Calculated properties

| crystal | space group | experimental value | method | volume [Å³ per atom] |
|---|---|---|---|---|
| Ge2Rh2Tb | I4/mmm, no. 139 | volume 17.43 Å³/atom (diffraction) | r2SCAN | 17.4 |
| BiLa3O6 | P2_1/m, no. 11 | - | r2SCAN | 16.2 |
| MgAl2GeN4 | I-4 | - | r2SCAN | 11.0 |
| Mo2Si3Ti3 | Amm2, no. 38 | - | r2SCAN | 14.7 |
| AgF5Fe | C2/c, no. 15 | - | r2SCANh | 14.2 |
| Al3Co4Fe | R-3m, no. 166 | - | r2SCAN | 11.3 |
| AgGaMo2O8 | C2/c, no. 15 | - | r2SCAN | 11.5 |
| ordered Ba1.5Sr1.5BiN | P6_3/mmc, no. 194 | - | HSE06 | 31.2 |